First-principles data

Q: What does HSEsol give for cubic AgAuIn₂ [Fm3̄m, cubic] (on the lattice of Mg2AuAg)?
A: The electronic DOS in a window of about ±0.2 eV centered on the Fermi energy is 0.353 states/eV per atom.

Task: estimate the r2SCAN result for monoclinic InCdTi₁₀ [C2/m, monoclinic].
Answer: atomic volume 17.7 Å³ per atom

Q: What does rev-vdW-DF2 give for TiMo2AlC2 [P63/mmc] (remark: doubtful: it includes the strain energy of another functional's geometry)?
A: The enthalpy of formation is -0.53 eV/atom.

Q: What does MVS give for MgCdZnS3 [P3m1] (-2.4% biaxial strain in the (0001) plane)?
A: The computed min. direct gap is 2.780 eV.

Task: estimate the vdW-DF3-opt1 result for monoclinic HgSn₂PbTe₄ [P2/m, monoclinic].
Answer: electronic DOS in a window of about ±0.4 eV centered on the Fermi energy 0.360 states/eV per atom

Task: estimate the r2SCAN-L result for orthorhombic MoNbGe₂ [Imm2, orthorhombic].
Answer: electronic DOS in a window of about ±0.2 eV centered on the Fermi energy 0.700 states/eV per atom and average band velocity magnitude at E_F 2.805 10⁵ m/s

Task: estimate the PBEsol+D3 result for tetragonal Sb₃O₄Br [P4/mmm, tetragonal].
Answer: enthalpy of formation -1.34 eV/atom

Task: estimate the MACE-MPA-0 (machine-learned potential) result for RuCu3Al4 [Cmmm].
Answer: Hill shear modulus 61.57 GPa, Hill-averaged Young's modulus 162.4 GPa, isotropic Poisson ratio (VRH) 0.319, longitudinal sound velocity v_l (polycrystalline) 6.066 km/s, transverse sound velocity v_t of the polycrystalline aggregate 3.130 km/s and Debye characteristic temperature from elastic data 441.5 K

Task: estimate the PBEsol result for SrCa3Sn2O8 [Pm].
Answer: transverse sound velocity v_t of the polycrystalline aggregate 3.503 km/s and Debye characteristic temperature from elastic data 490.1 K

Q: What does WC give for tetragonal VMgGe [P4/nmm, tetragonal] (at 4 GPa)?
A: The electronic DOS in a window of about ±0.2 eV centered on the Fermi energy is 0.522 states/eV per atom.

Q: What does r2SCAN give for W3S8O [Cmmm] (at 8 GPa)?
A: The lowest optical phonon frequency at Γ (imaginary shown as negative) is -443.2 cm^-1.

Task: estimate the r2SCAN result for AlB2-type tantalum diboride [P6/mmm, hexagonal] (+2.4% biaxial strain in the (10-10) plane).
Answer: atomic volume 9.4 Å³ per atom
In experiments on unstrained TaB2 (P6/mmm), the volume is 8.98 Å³/atom (diffraction).